Relaxed structures from a DFT study of Se on O's site in In2O3 (Ia-3); Se relaxed off the site, like an interstitial beside a vacancy

They can include metastable forms, forms that only their symmetry keeps from distorting, and reference structures, such as a clean host or a free molecule. Many lattices were held, and may come from another functional.

A supercell with the defect (32 In, 47 O and 1 Se atoms, charge +4), relaxed in r2SCAN:
80
Lattice="0 0 -10.1756 0 10.1756 0 10.1756 0 0" pbc="T T T"
In 7.609 2.2 -10.137
In 2.576 7.934 -10.126
In 10.159 10.166 -10.149
O 3.68 1.377 -9.338
O 6.516 3.75 -9.211
O 1.416 6.417 -9.202
O 8.736 8.795 -9.247
O 0.994 3.647 -8.872
O 3.742 4.114 -8.763
O 8.807 5.976 -8.784
O 6.061 6.505 -8.842
O 4.131 8.753 -8.831
O 6.432 0.955 -8.746
O 9.187 1.381 -8.703
O 1.297 9.231 -8.579
In 10.083 7.511 -8.101
In 5.125 2.589 -8.037
In 3.018 0.109 -7.8
In 2.242 5.131 -7.674
In 7.926 10.083 -7.681
In 7.282 5.066 -7.643
In 0.033 2.605 -7.323
In 5.091 7.602 -7.329
O 1.458 1.11 -6.571
O 4.225 1.412 -6.521
O 8.836 4.061 -6.489
O 3.784 6.076 -6.521
O 9.171 8.702 -6.51
O 6.36 9.186 -6.511
O 6.055 3.673 -6.436
O 0.984 6.705 -6.384
O 1.441 3.834 -6.092
O 6.548 6.427 -6.078
O 3.351 8.923 -6.05
In 0.959 9.309 -5.959
O 8.711 1.282 -5.793
In 2.75 2.358 -5.322
In 5.156 5.11 -5.083
In 10.165 5.148 -5.108
In 7.593 7.978 -5.114
In 5.012 10.158 -5.084
In 7.548 2.971 -5.043
In 2.677 7.132 -4.997
Se 9.635 0.657 -4.4
O 6.396 1.372 -4.113
O 3.708 3.779 -4.149
O 8.795 6.561 -4.082
O 1.493 8.73 -3.981
O 3.495 1.032 -3.763
O 6.046 8.769 -3.755
O 9.251 3.692 -3.745
O 1.378 5.993 -3.663
O 4.195 6.47 -3.705
O 8.752 9.442 -3.733
O 6.45 4.149 -3.627
In 5.05 2.575 -2.88
In 0.106 7.536 -2.806
In 7.148 0.059 -2.482
In 2.899 5.065 -2.514
In 7.977 5.128 -2.533
In 2.296 10.064 -2.469
In 5.119 7.604 -2.179
In 10.042 2.604 -2.114
O 8.779 0.954 -1.351
O 4.099 3.672 -1.358
O 1.312 4.098 -1.446
O 6.435 6.056 -1.422
O 3.799 9.167 -1.397
O 6.006 1.468 -1.329
O 9.221 6.504 -1.329
O 0.998 8.732 -1.26
O 1.366 1.342 -1.196
O 3.655 6.422 -0.964
O 6.525 8.828 -0.979
O 8.689 3.757 -0.945
In 2.533 2.9 -0.062
In 5.088 5.087 -0.007
In 10.171 5.054 -0.011
In 7.606 7.259 -0.019
In 5.129 10.163 -0.009

A supercell with the defect (64 In, 95 O and 1 Se atoms, charge +4), relaxed in r2SCAN:
160
Lattice="-10.1756 -10.1756 0 -10.1756 0 -10.1756 0 -10.1756 -10.1756" pbc="T T T"
In -10.172 -10.162 -20.308
O -11.6 -11.547 -19.431
O -14.298 -13.816 -18.998
O -16.609 -16.224 -18.905
In -12.408 -10.258 -17.87
In -13.083 -15.257 -17.799
In -15.285 -12.707 -17.459
In -10.133 -7.584 -17.478
O -8.682 -9.087 -16.765
O -16.104 -18.945 -16.681
O -16.612 -14.267 -16.67
O -11.156 -11.669 -16.702
O -13.902 -11.126 -16.678
O -14.3 -16.661 -16.597
O -18.925 -16.583 -16.216
O -13.825 -13.9 -16.241
In -9.185 -11.078 -16.194
O -11.576 -8.895 -15.978
In -17.584 -18.01 -15.488
In -12.743 -17.453 -15.253
In -10.19 -15.241 -15.278
In -12.732 -12.37 -15.298
In -5.142 -10.205 -15.257
In -15.238 -15.209 -15.249
In -17.819 -13.027 -15.244
Se -10.652 -9.54 -14.596
O -13.937 -18.999 -14.288
O -16.652 -16.575 -14.305
O -11.551 -13.791 -14.262
O -13.85 -8.805 -14.29
O -8.66 -11.647 -14.203
O -11.16 -16.642 -13.913
O -16.238 -13.812 -13.917
O -14.237 -11.592 -13.918
O -11.548 -10.917 -13.924
O -6.672 -9.157 -13.945
O -11.09 -6.526 -13.922
O -13.913 -16.212 -13.832
O -8.798 -14.379 -13.837
O -19.015 -14.267 -13.826
In -15.27 -17.775 -13.056
In -10.077 -12.834 -13.005
In -12.379 -15.259 -12.701
In -17.478 -15.237 -12.724
In -7.886 -10.306 -12.675
In -2.91 -10.156 -12.705
In -13.177 -10.131 -12.666
In -12.381 -5.047 -12.716
In -10.195 -17.793 -12.359
In -15.259 -12.726 -12.381
In -5.066 -12.736 -12.347
In -10.294 -7.578 -12.296
O -8.845 -16.233 -11.583
O -13.916 -14.286 -11.599
O -6.393 -11.176 -11.572
O -16.603 -11.149 -11.602
O -11.559 -9.227 -11.58
O -8.855 -6.073 -11.626
O -11.537 -19.372 -11.541
O -11.146 -13.845 -11.502
O -9.202 -11.617 -11.514
O -14.309 -8.708 -11.504
O -4.152 -8.743 -11.521
O -6.088 -6.504 -11.544
O -11.139 -3.658 -11.52
O -19.37 -11.597 -11.434
O -8.789 -8.83 -11.417
O -11.609 -16.608 -11.121
O -16.691 -13.927 -11.146
O -6.527 -13.917 -11.136
O -13.834 -11.527 -11.149
O -3.664 -11.508 -11.148
O -11.659 -6.416 -11.142
In -7.637 -17.431 -10.179
In -15.264 -15.274 -10.19
In -10.187 -15.265 -10.151
In -5.097 -15.246 -10.158
In -12.726 -13.073 -10.158
In -17.792 -12.398 -10.18
In -15.234 -10.181 -10.211
In -10.205 -10.195 -10.18
In -5.086 -10.174 -10.155
In -2.565 -7.97 -10.166
In -7.643 -7.299 -10.224
In -10.177 -5.113 -10.206
In -12.751 -2.899 -10.207
In -7.618 -12.392 -10.12
In -12.728 -7.975 -10.142
O -16.611 -8.775 -9.295
O -8.772 -13.902 -9.188
O -11.621 -11.525 -9.193
O -6.571 -8.839 -9.247
O -13.823 -6.406 -9.211
O -3.68 -6.443 -9.2
O -8.747 -3.765 -9.214
O -16.222 -11.613 -8.857
O -9.206 -6.535 -8.866
O -9.187 -16.669 -8.821
O -14.298 -13.855 -8.843
O -6.07 -11.58 -8.809
O -8.848 -11.12 -8.764
O -13.912 -9.217 -8.753
O -11.135 -8.752 -8.839
O -6.439 -6.064 -8.774
O -11.559 -4.189 -8.812
O -11.522 -14.303 -8.723
O -3.754 -9.205 -8.743
O -0.998 -8.785 -8.688
O -8.875 -0.965 -8.511
In -10.261 -2.685 -8.117
In -10.202 -12.701 -7.956
In -15.194 -7.581 -8.02
In -5.122 -7.629 -7.988
In -17.295 -10.076 -7.806
In -7.959 -5.099 -7.659
In -7.963 -15.206 -7.638
In -12.401 -10.179 -7.613
In -7.32 -10.154 -7.618
In -2.886 -5.107 -7.642
In -10.191 -7.618 -7.292
In -5.084 -2.578 -7.322
O -14.017 -11.173 -6.518
O -8.86 -9.176 -6.489
O -1.347 -6.136 -6.492
O -11.517 -6.025 -6.51
O -6.401 -4.127 -6.53
O -9.215 -13.817 -6.422
O -11.193 -11.581 -6.413
O -6.081 -8.736 -6.443
O -4.116 -6.526 -6.44
O -9.186 -3.483 -6.39
O -11.641 -8.813 -6.052
O -8.749 -6.367 -6.086
O -3.655 -3.76 -6.065
O -6.798 -1.282 -6.069
O -6.515 -11.498 -6.045
In -10.178 -15.221 -5.081
In -12.75 -12.374 -5.076
In -10.206 -10.15 -5.062
In -5.106 -10.154 -5.086
In -7.654 -7.956 -5.084
In -5.053 -5.12 -5.093
In -2.603 -7.208 -5.046
In -7.495 -3.076 -5.003
O -8.779 -11.494 -4.076
O -6.509 -6.431 -4.127
O -1.44 -3.739 -4.112
O -6.441 -9.198 -3.655
O -9.219 -8.724 -3.716
O -5.981 -3.73 -3.7
O -4.18 -1.414 -3.748
O -11.559 -11.137 -3.641
O -3.735 -6.045 -3.628
In -10.182 -12.689 -2.861
In -5.117 -7.622 -2.88
In -7.981 -10.155 -2.518
In -7.267 -5.134 -2.502
O -3.753 -4.121 -1.416
O -6.052 -6.508 -1.326
O -8.765 -8.832 -0.916

A supercell with the defect (32 In, 47 O and 1 Se atoms, charge +4), relaxed in HSE06:
80
Lattice="0 0 -10.1514 0 10.1514 0 10.1514 0 0" pbc="T T T"
In 7.585 2.196 -10.106
In 10.146 5.048 -10.149
In 2.567 7.919 -10.098
In 10.126 10.142 -10.126
O 3.664 1.377 -9.306
O 6.497 3.742 -9.181
O 1.414 6.408 -9.169
O 8.712 8.775 -9.214
O 0.993 3.644 -8.846
O 8.791 5.975 -8.75
O 6.054 6.487 -8.821
O 4.117 8.734 -8.798
O 6.413 0.956 -8.72
O 9.16 1.379 -8.673
O 3.733 4.108 -8.738
O 1.295 9.217 -8.578
In 10.07 7.506 -8.069
In 5.11 2.587 -8.013
In 2.999 0.108 -7.778
In 7.906 10.06 -7.661
In 2.236 5.122 -7.649
In 7.269 5.056 -7.621
In 0.034 2.606 -7.305
In 5.091 7.58 -7.318
O 1.447 1.118 -6.551
O 4.209 1.41 -6.505
O 8.816 4.049 -6.465
O 3.776 6.082 -6.504
O 9.163 8.698 -6.485
O 6.341 9.162 -6.492
O 6.039 3.676 -6.417
O 0.976 6.669 -6.365
O 1.441 3.824 -6.075
O 6.537 6.416 -6.062
O 3.296 8.926 -6.02
In 0.953 9.321 -5.908
O 8.673 1.286 -5.758
In 2.747 2.356 -5.308
In 5.141 5.11 -5.067
In 10.139 5.132 -5.089
In 7.573 7.966 -5.095
In 4.992 10.14 -5.069
In 7.52 2.975 -5.025
In 2.657 7.119 -4.989
Se 9.584 0.67 -4.377
O 6.364 1.38 -4.095
O 3.701 3.774 -4.136
O 8.776 6.555 -4.063
O 1.473 8.71 -3.955
O 3.472 1.034 -3.753
O 9.223 3.688 -3.724
O 1.375 5.978 -3.651
O 4.173 6.465 -3.697
O 6.021 8.756 -3.745
O 8.703 9.447 -3.728
O 6.433 4.15 -3.616
In 5.034 2.579 -2.871
In 0.113 7.504 -2.788
In 7.113 0.065 -2.468
In 2.893 5.058 -2.503
In 7.956 5.121 -2.519
In 2.285 10.041 -2.454
In 5.101 7.59 -2.169
In 10.01 2.609 -2.092
O 4.083 3.67 -1.352
O 1.307 4.094 -1.43
O 6.418 6.051 -1.414
O 3.784 9.148 -1.385
O 8.748 0.96 -1.34
O 5.983 1.468 -1.32
O 9.195 6.486 -1.318
O 0.991 8.71 -1.253
O 1.352 1.343 -1.198
O 3.646 6.412 -0.959
O 6.5 8.811 -0.972
O 8.665 3.754 -0.93
In 2.525 2.898 -0.057
In 5.074 5.078 -0.003
In 7.588 7.246 -0.015
In 5.11 10.143 -0.001

A supercell with the defect (32 In, 47 O and 1 Se atoms, charge +4), relaxed in PBEsol:
80
Lattice="0 0 -10.1698 0 10.1698 0 10.1698 0 0" pbc="T T T"
In 7.602 2.204 -10.125
In 2.569 7.938 -10.114
In 10.15 10.168 -10.139
O 3.68 1.386 -9.323
O 6.507 3.755 -9.2
O 1.409 6.419 -9.193
O 8.728 8.798 -9.236
O 0.99 3.655 -8.86
O 3.734 4.117 -8.756
O 8.795 5.978 -8.78
O 6.055 6.506 -8.83
O 4.124 8.756 -8.819
O 6.426 0.963 -8.733
O 9.177 1.387 -8.695
O 1.292 9.233 -8.573
In 10.072 7.511 -8.092
In 5.117 2.594 -8.028
In 3.012 0.115 -7.789
In 2.233 5.133 -7.663
In 7.921 10.084 -7.669
In 7.271 5.07 -7.632
In 0.027 2.611 -7.312
In 5.084 7.604 -7.316
O 1.448 1.116 -6.557
O 4.218 1.416 -6.509
O 8.826 4.065 -6.478
O 3.776 6.077 -6.509
O 9.157 8.697 -6.5
O 6.355 9.186 -6.498
O 6.049 3.677 -6.427
O 0.978 6.7 -6.377
O 1.432 3.833 -6.084
O 6.535 6.429 -6.07
O 3.353 8.922 -6.039
In 0.955 9.303 -5.957
O 8.694 1.287 -5.79
In 2.743 2.358 -5.31
In 5.147 5.11 -5.075
In 10.153 5.15 -5.1
In 7.582 7.979 -5.102
In 5.005 10.156 -5.073
In 7.539 2.973 -5.034
In 2.671 7.135 -4.988
Se 9.634 0.655 -4.397
O 6.387 1.375 -4.102
O 3.699 3.782 -4.138
O 8.785 6.559 -4.073
O 1.487 8.737 -3.972
O 3.495 1.04 -3.751
O 9.238 3.693 -3.741
O 1.371 5.999 -3.657
O 4.187 6.468 -3.695
O 6.038 8.769 -3.745
O 8.743 9.432 -3.715
O 6.44 4.149 -3.618
In 5.042 2.578 -2.874
In 0.099 7.541 -2.804
In 7.139 0.065 -2.475
In 2.894 5.069 -2.506
In 7.97 5.13 -2.527
In 2.291 10.067 -2.459
In 5.111 7.605 -2.169
In 10.031 2.604 -2.112
O 4.091 3.678 -1.35
O 1.306 4.098 -1.441
O 6.427 6.059 -1.414
O 3.792 9.166 -1.384
O 8.772 0.962 -1.346
O 6.002 1.474 -1.319
O 9.21 6.506 -1.325
O 0.994 8.735 -1.256
O 1.361 1.346 -1.183
O 3.65 6.426 -0.959
O 6.515 8.829 -0.973
O 8.681 3.761 -0.942
In 2.527 2.906 -0.056
In 5.079 5.091 0
In 10.161 5.056 -0.009
In 7.597 7.26 -0.013
In 5.125 10.163 -0.001
